Calculated properties

PBE gives hexagonal LuMg₂Ir₂Ga₃ (P6̄m2) a heat of formation of -0.47 eV/atom.
r2SCAN+rVV10 gives Cr3O4F2 (P42/mnm) a heat of formation of -2.56 eV/atom.
r2SCAN gives rhombohedral Li₅PCl₂ (R3̄m) a heat of formation of -1.32 eV/atom.
r2SCAN gives tetragonal Li₅OCl₃ (P4/mmm) a calculated band-gap energy of 5.74 eV.
r2SCAN+rVV10 gives tetragonal TlAuTe₂ (P4/mbm) a heat of formation of -0.17 eV/atom.
r2SCAN+U gives Ni7O8 (Cmmm) a volumetric mass density of 6.25 g/cm3 and an electronic DOS g(EF) of 0.19 per eV per atom.
r2SCAN+rVV10 predicts that monoclinic SrCa₂Cl₆ (C2/c) has a volume of 25.8 Å³/atom.
r2SCAN gives ZrTeO4F2 (P1) a volume of 14.3 Å³/atom.
r2SCAN+rVV10 gives rhombohedral La₂Pd₇Au₃ (R3m) a magnetization M of 0.00 μB per atom.
HSE06 predicts that rhombohedral ZnBe₄S₅ (R3m) has a magnetization M of 0.00 μB per atom.
r2SCAN+U gives orthorhombic NaLi₃Cr₃F₁₂ (Pnnn) a calculated band-gap energy of 2.45 eV.
r2SCAN gives antiperovskite Mn₃SnN a bulk modulus of 90 GPa.
PBE linear response, Monte Carlo predicts that tetragonal BaMn₂As₂ (I4/mmm) (transition: Néel) has a Néel point calculated by the linear-response method of 441 K. As measured, it has a Néel temperature of 625 K (by neutron diffraction, on a powder).
r2SCAN gives monoclinic TlCr₃S₅ (C2/m) a heat of formation of -0.99 eV/atom.
HSEsol gives tetragonal MgTe (P4₂/mnm) a volume of 34.5 Å³/atom. Experimentally, MgTe (P63mc) has a volume of 32.42 Å³/atom (diffraction).
PBE gives orthorhombic KAuS (Cmcm) a volume of 29.8 Å³/atom. In experiments on it, the volume is 26.89 Å³/atom (diffraction).